{"compound": "CuAl7", "space_group": "P4/mmm", "method": "vdW-DF", "atomic volume [Å³ per atom]": 16}
{"compound": "ScIr2RhB2", "space_group": "Cmmm", "method": "DFT-HSE06", "atomic volume [Å³ per atom]": 13}
{"compound": "Cu2SiS3", "space_group": "Cmc2_1", "method": "DFT (LDA)", "atomic volume [Å³ per atom]": 17}
{"compound": "white tin (Sn)", "system": "-0.5% axial strain in the [001] direction", "measured": "unstrained Sn (I41/amd): volume 27.06 Å³/atom (298 K, diffraction)", "method": "SCAN", "atomic volume [Å³ per atom]": 27}
{"compound": "LaZnAl2Si", "space_group": "I4mm", "method": "DFT-r2SCAN", "atomic volume [Å³ per atom]": 19}
{"compound": "MgCd2WO6", "space_group": "R3", "system": "at 5 GPa", "method": "MACE-MPA-0+D3(BJ) (machine-learned potential)", "atomic volume [Å³ per atom]": 12}
{"compound": "Lu4Al3N7", "space_group": "R3m", "method": "HISS", "atomic volume [Å³ per atom]": 11}
{"compound": "AlB2-type MnB2", "space_group": "P6/mmm", "system": "-0.75% uniaxial strain along [1-100]", "measured": "unstrained MnB2 (P6/mmm): volume 7.92 Å³/atom (diffraction)", "method": "MACE-MPA-0 (machine-learned potential)", "atomic volume [Å³ per atom]": 7}